When GeN8Si2Sn3 [C2, #5] (biaxial ε_∥ = -1.5%, (001) plane) is calculated with PBEsol, the hole mass (harmonic mean over directions) is 1.335 m_e, the energy relative to the unstrained cell is 5.848 meV/atom and the mean in-plane stress, positive in tension is -4.590 GPa.

When scandium orthoaluminate [R32, #155] is calculated with r2SCAN, the volume is 10.1 Å³/atom. In experiments on ScAlO3 (Pnma), the volume is 9.30 Å³/atom (283 K, diffraction).

When Ge5N8Si [F-43m, #216] (-3% equibiaxial strain in (001), other strain components zero) is calculated with PBE, the mean in-plane stress, positive in tension is -18.71 GPa.

We ran PBE on wurtzite aluminium arsenide and found that its elastic constant C33 is 141.2 GPa and its elastic constant C44 is 31.76 GPa.

We ran CHGNet 0.3.0 (machine-learned potential) on GeNb3Ni3Si2 [P-62m, #189] (under 12 GPa) and found that its volume is 13.2 Å³/atom.

When SiGe [Pmm2] (+0.8% biaxial strain in the (001) plane) is calculated with PBE, the energy relative to the unstrained cell is 1.158 meV/atom and the mean in-plane stress, positive in tension is 1.106 GPa.

When zinc monoxide [P63/mmc, #194] is calculated with PBE+D3(BJ) (remark: doubtful), the static permittivity is 11.3. When ZnO (wurtzite, P63mc) is measured, the static permittivity is 9.

We ran HSE06 on cesium hexabromostannate(IV) [Fm-3m, #225] (at the lattice parameters of Cs2SnI6) and found that its theoretical smallest direct gap is 2.830 eV.

We ran PBE on Ga2PdPt [P4/mmm, #123] (at the lattice parameters of PtNiGa2) and found that its density of states within about 0.2 eV of the Fermi level is 0.340 states/eV per atom and its mean Fermi velocity is 8.353 10⁵ m/s.

We ran HSE06@PBE on stishovite (silicon(IV) oxide) [P42/mnm, #136] (under 8 GPa) and found that its theoretical smallest direct gap is 7.894 eV. Experimentally, SiO2 (P42/mnm) at ambient pressure has an optical gap of 8.75 eV (single crystal, 290 K, optical absorption threshold).

We ran PBE on GaAl2AsSb2 [P3m1] (-1.5% biaxial strain in the (0001) plane) and found that its strain normal to the (0001) plane is 0.737 %.

When O8Ta3W [Cmmm, #65] is calculated with PET-OMat-S (machine-learned potential) (remark: without LO-TO splitting), the top optical phonon is 730 cm-1.

We ran HSE06@PBE on Ca2SSe [P3m1] (on the lattice of Cd2SSe) and found that its theoretical smallest direct gap is 4.642 eV.

When Sn4GeSi7 [Cm] is calculated with LDA (remark: doubtful: it includes the strain energy of another functional's geometry), the energy of formation is 0.16 eV/atom.

When SnSi5 [I-4m2] is calculated with PBEsol, the density is 3.240 g/cm³, the mean distance to the nearest neighbour is 2.404 Å, the lattice constant a is 3.966 Å, the lattice constant c is 16.89 Å and the mean distance from the Sn site to its 4 nearest neighbours is 2.545 Å.

When a free-standing 2D crystal of Re2S4Se2V (biaxial in-plane strain ε = +2%) is calculated with PBEsol, the mean distance to the nearest neighbour is 2.382 Å, the height between the outermost atoms is 3.166 Å, the shortest distance from S to its first shell of neighbours is 2.329 Å and the longest distance from S to its first shell of neighbours is 2.429 Å.

When TaNbC2 [R-3m] (-1.5% biaxial strain in the (0001) plane, other dimensions held) is calculated with LDA, the mean distance to the nearest neighbour is 2.188 Å, the shortest distance from Ta to its first shell of neighbours is 2.184 Å and the longest distance from Ta to its first shell of neighbours is 2.184 Å.

When Ag12AuIn3 [Pmmm, #47] (-0.8% uniaxial deformation along [010]) is calculated with LAK, the density of states within about 0.4 eV of the Fermi level is 0.279 states/eV per atom.

We ran PBEsol on CuCl [I41/amd] (remark: doubtful) and found that its lattice constant c is 8.836 Å.

When wurtzite ZnSe [P63mc] (-2.4% biaxial strain in the (10-10) plane) is calculated with PBE, the energy relative to the unstrained cell is 9.505 meV/atom and the mean in-plane stress, positive in tension is -2.639 GPa.

We ran PBEsol on InLi3O2 [Cmme] and found that its volume is 13.8 Å³/atom.

We ran PBEsol on GeHf2O8Zr [P2/m, #10] and found that its volume is 11.7 Å³/atom.

When Mo4S5Se3 [Cm, #8] (biaxial ε_∥ = -3.6%, (100) plane) is calculated with PBE+D3(BJ), the longest distance from S to its first shell of neighbours is 2.384 Å and the strain normal to the (100) plane is 1.405 %.

We ran PBE on ClCsI2Sn [Pmmm, #47] (-0.5% uniaxial deformation along [010]) and found that its lattice constant a is 4.661 Å, its lattice constant b is 5.507 Å, its lattice constant c is 8.528 Å, its density is 4.103 g/cm³, its mean distance to the nearest neighbour is 3.227 Å and its shortest distance from Cl to its first shell of neighbours is 2.753 Å.